| formula | space group | system | method | remark | result | experiment |
|---|---|---|---|---|---|---|
| PbRbAs | P6₃mc | - | Hartree-Fock | - | computed E_g^dir 4.629 eV | - |
| powellite (calcium molybdate) | - | pressurized to 2 GPa | HSE06 | - | computed E_g^dir 5.033 eV | CaMoO4 (tetragonal scheelite, I41/a) at ambient pressure: band gap = 4.5 eV (single crystal, optical absorption) |
| LuAgSSe | C2/m | - | AM05 | - | computed E_g^dir 1.733 eV | - |
| Cu₂ScYO₂Se₂ | P4mm | - | HSE12s | - | computed E_g^dir 2.482 eV | - |
| Ga4NP2As | Cm | -1.5% uniaxial strain along [001] | HSE12 | - | computed E_g^dir 0.819 eV | - |
| In₂CuAgTe₄ | I4̄2m | - | M06-HF | - | computed E_g^dir 5.563 eV; median optical transition energy E_med 9.608 eV | - |
| Zn₂OS | Pmmn | - | B1WC | - | computed E_g^dir 2.565 eV | - |
| Al₂IrCoBe₈ | P4̄m2 | -0.5% [100] uniaxial strain | HSE06 | doubtful: the k-points may have missed a band edge, or a crossing of bands | computed E_g^dir 0.986 eV | - |